Formula & Symmetry & System & Theory & Result & experimental value \\
\hline
Pb₇TeBr₁₂ & R3̄ & - & DFT-HSE06 & calculated band gap 2.99 eV & - \\
Ag₃Zn₂SbO₆ & R3̄c & - & HSE06 with spin-orbit coupling & density-of-states mass of the n side's electrons 0.39 mₑ; calculated excess of its least direct gap over that gap 0.03 eV & - \\
CdBeSe₂ & Pna2₁ & - & derived from AMSET without the carriers' screening of phonons (r²SCAN's bands fitted to HSE06's, with spin-orbit coupling), and from the phonons' Boltzmann equation (r²SCAN+rVV10) & peak figure of merit with electrons at 600 K for the lattice scaled from 300 K 0.069 & - \\
Sc3ZnC & Imma & - & DFT-r2SCAN & resistivity at 300 K of a square wire 8 nm wide in r2SCAN, with any correction for spin-orbit coupling 157.1 μΩ cm; Drude lifetime of the electrons at 300 K in r2SCAN, with any correction for spin-orbit coupling 6.2 fs; phonon-limited resistivity at 77 K by Ziman's formula 28.69 μΩ cm; plasma energy in r2SCAN, with any correction for spin-orbit coupling 2.08 eV; rise of the phonon-limited resistivity with temperature at 300 K in r2SCAN, with any correction for spin-orbit coupling 0.379 % per K; ratio of the highest to the lowest resistivity by direction in r2SCAN, with any correction for spin-orbit coupling 2.03 & - \\
Sc₂RuCd & P4/mmm & - & DFT-r2SCAN & shear modulus 44 GPa; Young's modulus 115 GPa & - \\
cubic La2O3 & Ia-3 & - & r²SCAN+rVV10 & volume 18.2 Å³ per atom & volume 18.62 Å³/atom (diffraction) \\
PbGa2O5 & Cmcm & gap: HSE06, wavelength: 589, thickness: 500 & r²SCAN with independent particles and HSE06's gap, at long wavelengths & long-wave refractive index by independent particles 2.05; long-wave birefringence by independent particles 0.158 & - \\
OsSbSe & P21/c & - & r²SCAN+rVV10 & net magnetic moment 0.00 μB per atom & - \\